1. zinc-blende cadmium telluride, +1.6% axial strain in the [001] direction: DFT-r2SCAN mean atomic volume 35 Å³ per atom; vs expt.: unstrained CdTe (F-43m): volume = 34.01 Å³/atom (diffraction)
2. Al1 Ga1 N6 Sc4 (space group C2/m), under biaxial strain of +1.6% in the (001) plane: DFT-PBEsol minimum optical phonon frequency ω_min at the Γ point (imaginary modes negative) 47.54 cm-1, ⟨ε∞⟩ 9.516, zero-frequency electronic refractive index (directional average) 3.085
3. Cd1 O3 Pb1 Zn1 (space group P4mm), P = 1.5 GPa: r2SCAN+rVV10 lattice parameter a 4.029 Å, unit-cell edge length c 11.21 Å, density 7.904 g/cm3, mean nearest-neighbor separation 2.149 Å, shortest bond length from O to its first coordination sphere 2.042 Å, d_max from O to its first coordination shell 2.348 Å
4. S3 Se1 Ti2, freestanding sheet: WC calculated band gap Eg 0.0 eV
5. Ba2 Cu1 O6 W1 (space group Fm-3m): DFT-PBEsol density of states within about 0.2 eV of the Fermi energy 0.210 states/eV per atom, electron spin polarization in an energy window around EF -86.61 %, maximum site-projected spin moment 0.612 μ_B
6. B1 Ba1 F2 Ga1 O3 (space group P-62c): DFT-PBEsol formation enthalpy -2.8 eV atom⁻¹
7. AlBiO3 (space group R-3): r2SCAN+D4 (remark: without LO-TO splitting) maximum zone-center phonon frequency (no LO-TO splitting) 746 cm-1
8. Au1 Ga1 Se1 Te1 (space group P3m1): PBE+D3(BJ) calculated band gap Eg 0.0 eV
9. Ag2 I1 Pb1 Sb1 (space group P3m1): rev-vdW-DF2 mean atomic volume 30 Å³ per atom
10. Mg5 O7 Zn2 (space group C2/m): MACE-MPA-0+D3(BJ) (machine-learned potential) minimum optical phonon frequency ω_min at the Γ point (imaginary modes negative) 128.4 cm-1
11. zinc indium selenide (space group I-4), under biaxial strain of +2.25% in the (001) plane, other dimensions fixed: DFT-PBEsol (remark: doubtful) ⟨ε∞⟩ 7.991, zero-frequency electronic refractive index (directional average) 2.827; vs expt.: ZnIn2Se4 (I-4): electronic permittivity = 6.84 (film, nanostructure, transmittance and reflectance)
12. indium niobate (space group Cmmm), under biaxial strain of +1% in the (001) plane: DFT (LDA) mean atomic volume 12 Å³ per atom; vs expt.: unstrained InNbO4 (P2/c): volume = 11.96 Å³/atom (diffraction)
13. Ag7MnAs4 (space group P-42m), at 1 GPa: DFT-PBE magnetic moment 0.3 Bohr magnetons per atom
14. Ge1 Ni2 Si1 (space group Pmn2_1): DFT-PBEsol density 7.243 g/cm3, mean nearest-neighbor separation 2.296 Å, lattice parameter a 3.378 Å, lattice parameter b 5.252 Å, unit-cell edge length c 5.636 Å, ⟨d⟩ from the Ni site to its 10 NNs 2.508 Å
15. Au3 La2 Sb1 (space group Pmm2), under biaxial strain of -0.5% in the (001) plane: DFT-PBE density of states within about 0.2 eV of the Fermi energy 0.537 states/eV per atom, E_strained − E_unstrained 0.494 meV atom⁻¹, average in-plane normal stress (+ tensile, − compressive) -0.503 GPa
16. Fe1 Lu1 Pt1 (space group Imma): DFT-PBE density 13.83 g/cm3, mean nearest-neighbor separation 2.704 Å, lattice parameter a 4.995 Å, lattice parameter b 5.489 Å, unit-cell edge length c 7.463 Å, ⟨d⟩ from the Lu site to its 16 NNs 3.116 Å